Calculated properties

Formula & Symmetry & System & Method & Remark & Result & experimental value \\
\hline
β-PbO2 & P42/mnm & - & DFT-r2SCAN & - & lattice constant a 4.986 Å; lattice constant c 3.404 Å & a = 4.97, c = 3.4 Å (tetragonal) \\
Ga$_3$NP$_2$ & R3 & substitutional Se impurity at the P site (site 2 of 2), substituted fraction x = 1/8 & DFT-r2SCAN & - & lattice constant a 6.342 Å; lattice constant c 17.90 Å; mean distance from the doped site to its 4 nearest neighbours 2.543 Å; change in volume per atom 2.154 % & - \\
Al$_2$YLa & P4/mmm & substitutional Ga impurity at the Al site, substituted fraction x = 1/16 & DFT-r2SCAN & - & lattice constant a 3.705 Å; lattice constant c 7.413 Å; mean distance from the doped site to its 13 nearest neighbours 3.368 Å; change in volume per atom -0.149 % & - \\
NiYSi & I4$_1$md & - & DFT-r2SCAN & - & lattice constant a 3.997 Å; lattice constant c 13.55 Å & - \\
Cu$_3$Ag$_2$ & P4$_2$/m & substitutional Mn impurity at the Cu site (next to 6 Ag and 6 Cu), substituted fraction x = 1/18 & DFT-PBEsol & - & lattice constant a 5.958 Å; lattice constant c 3.836 Å; mean distance from the doped site to its 12 nearest neighbours 2.699 Å; change in volume per atom 0.693 % & - \\
NiFe$_{15}$ & Pm$\bar{3}$m & - & DFT-r2SCAN & - & lattice constant a 5.721 Å & - \\
BaPdRhGe2 & I-4m2 & Au substituting for Pd, 1 in 5 & DFT-r2SCAN & - & lattice constant a 4.269 Å; lattice constant c 12.13 Å; mean distance from the doped site to its 4 nearest neighbours 2.528 Å; change in volume per atom 0.318 % & - \\
ordered Zr$_{0.5}$Ti$_{0.5}$TaN$_2$ & Pmm2 & substitutional Hf impurity at the Ti site, substituted fraction x = 1/4 & DFT-r2SCAN & - & lattice constant a 3.013 Å; lattice constant b 5.471 Å; lattice constant c 5.248 Å; mean distance from the doped site to its 6 nearest neighbours 2.244 Å; change in volume per atom 1.109 % & - \\
Sn$_7$Ir$_5$ & I4mm & substitutional Co impurity at the Ir site (9-fold site), substituted fraction x = 1/15 & DFT-r2SCAN & - & lattice constant a 8.556 Å; lattice constant c 6.474 Å; mean distance from the doped site to its 9 nearest neighbours 2.708 Å; change in volume per atom -0.937 % & - \\
CaY2Cu6 & P6/mmm & - & DFT-r2SCAN & - & lattice constant a 7.271 Å; lattice constant c 3.632 Å; density 5.982 g/cm³; mean distance to the nearest neighbour 2.611 Å; shortest distance between two atoms 2.402 Å & - \\
ordered Ga$_{0.75}$Al$_{0.25}$P$_{0.625}$Sb$_{0.375}$ & R3m & substitutional S impurity at the P site (site 1 of 5), 20% S doping & DFT-r2SCAN & - & lattice constant a 4.104 Å; lattice constant c 78.30 Å; mean distance from the doped site to its 4 nearest neighbours 2.412 Å; change in volume per atom 1.407 % & - \\
ordered Mg$_{0.4}$Cd$_{0.4}$Zn$_{0.2}$S & Imm2 & substitutional Te impurity at the S site (site 5 of 5), substituted fraction x = 1/15 & DFT-r2SCAN & - & lattice constant a 4.049 Å; lattice constant b 4.057 Å; lattice constant c 28.77 Å; mean distance from the doped site to its 4 nearest neighbours 2.741 Å; change in volume per atom 2.523 % & - \\
GaCuZr & F$\bar{4}$3m & substitutional Hf impurity at the Zr site, substituted fraction x = 1/8 & DFT-r2SCAN & - & lattice constant a 5.951 Å; mean distance from the doped site to its 4 nearest neighbours 2.567 Å; change in volume per atom -0.262 % & - \\
ordered Hf$_{0.75}$Zr$_{0.25}$S$_{0.5}$Se$_{1.5}$ & P3m1 & substitutional N impurity at the S site (site 1 of 2), substituted fraction x = 1/8 & r²SCAN+D3(BJ) & - & lattice constant a 3.716 Å; lattice constant c 24.27 Å; mean distance from the doped site to its 3 nearest neighbours 2.070 Å; change in volume per atom -1.771 % & - \\
Zn$_3$NiZr$_4$ & P4/mmm & - & DFT-r2SCAN & - & lattice constant a 3.286 Å; lattice constant c 13.21 Å & - \\
2H-VS$_2$ & P6$_3$/mmc & substitutional Ta impurity at the vanadium site, substituted fraction x = 1/8 & r²SCAN+D3(BJ) & - & lattice constant a 3.194 Å; lattice constant c 12.08 Å; mean distance from the doped site to its 6 nearest neighbours 2.424 Å; change in volume per atom 2.110 % & - \\
MgHgPb2As4 & C2 & - & DFT-r2SCAN & - & lattice constant a 8.762 Å; lattice constant b 12.35 Å; lattice constant c 6.198 Å; density 6.569 g/cm³; mean distance to the nearest neighbour 2.651 Å; mean distance from Pb to its 4 nearest neighbours 2.722 Å & - \\
BiAu$_3$Mg$_2$ & P4/mmm & - & DFT-r2SCAN & - & lattice constant a 3.332 Å; lattice constant c 10.68 Å & - \\
3R-AlCuO$_2$ & - & substitutional Tl impurity at the Al site, substituted fraction x = 1/16 & DFT-r2SCAN & - & lattice constant a 2.885 Å; lattice constant c 16.97 Å; mean distance from the doped site to its 6 nearest neighbours 2.186 Å; change in volume per atom 3.050 % & - \\
CaLa3In12 & P4/mmm & - & DFT-r2SCAN & - & lattice constant a 4.753 Å; lattice constant c 18.98 Å & - \\
cubic perovskite SrFeO3 & Pm-3m & Zr substituting for Sr, 12.5% Zr & DFT-r2SCAN & - & lattice constant a 3.836 Å; change in volume per atom 0.738 % & - \\
Ga$_3$In$_2$ScN$_6$ & P3m1 & substitutional Pb impurity at the Ga site (site 2 of 3), 8.33% Pb doping & DFT-r2SCAN & - & lattice constant a 3.389 Å; lattice constant c 16.39 Å; mean distance from the doped site to its 4 nearest neighbours 2.244 Å; change in volume per atom 2.350 % & - \\
B2 AlNi & Pm$\bar{3}$m & - & DFT-r2SCAN & - & lattice constant a 2.863 Å; density 6.064 g/cm³; mean distance to the nearest neighbour 2.479 Å; mean distance from Ni to its 8 nearest neighbours 2.479 Å & a = 2.881 Å (diffraction), density = 5.86 g/cm³ \\
NbW6CN6 & P3m1 & As substituting for N (site 4 of 6), 4.17% As & DFT-r2SCAN & doubtful: the cells may differ in a second way, such as a distortion that only some of them made, so their differences needn't come from the stated change & lattice constant a 2.875 Å; lattice constant c 21.17 Å; mean distance from the doped site to its 6 nearest neighbours 2.595 Å; change in volume per atom 5.123 % & - \\